CsSCN in Pnma by revPBE+D3 => C33 22.6 GPa, C44 0.8 GPa, C66 2.5 GPa
cubic perovskite KTaO$_{3}$ by RPBE => C33 384 GPa, C44 97.5 GPa, C66 97.5 GPa [experiment: C44 = 109 GPa (at room temperature)]
antifluorite Mg$_{2}$Sn in Fm$\bar{3}$m by r2SCAN0 => C33 94.2 GPa, C44 41.5 GPa, C66 41.5 GPa [experiment: C44 = 36.6 GPa (sound velocities)]
MnP-type NiSi by r2SCAN+rVV10 => C33 255 GPa, C44 123 GPa, C66 145 GPa
rock-salt ZrN in Fm-3m by r2SCAN+rVV10 => C33 571 GPa, C44 126 GPa, C66 126 GPa [experiment: C44 = 138 GPa (rock salt)]
zinc-blende BP in F$\bar{4}$3m by r2SCANh => C33 368 GPa, C44 201 GPa, C66 201 GPa [experiment: C44 = 160 GPa (zincblende, 298 K, Brillouin scattering)]
Ti$_{5}$Si$_{3}$ in P6$_{3}$/mcm by rVV10 => C33 269 GPa, C44 90.7 GPa, C66 83.7 GPa [experiment: C33 = 268 GPa (hexagonal Ti5Si3, 298 K), C44 = 93 GPa (hexagonal Ti5Si3, 298 K), C66 = 89.3 GPa (single crystal, rectangular parallelepiped resonance)]
otavite (CdCO$_{3}$) in R$\bar{3}$c by optB86b-vdW => C33 99.9 GPa, C44 34.5 GPa, C66 44.2 GPa